According to PBE, CoFe$_3$Pt$_4$ in C2/m (-0.5% uniaxial strain along [001]) has a longest Pt bond length in the first coordination shell of 2.733 angstrom and a ⟨ε$_⊥$⟩ of 0.145 %.
At the PBEsol level, Al$_2$O$_6$PbZr in P4/mmm shows a V/N of 10 Å³ per atom.
At the PBE level, cristobalite-like BO$_4$P shows a V/N of 11 Å³ per atom. In the lab, it shows a volume of 10.38 Å³/atom (diffraction).
At the HSE06@PBE level, Hf$_3$O$_8$Zr in P$\bar{4}$2m (-1.2% biaxial strain in the (001) plane) shows a theoretical minimum direct band gap of 6.550 eV.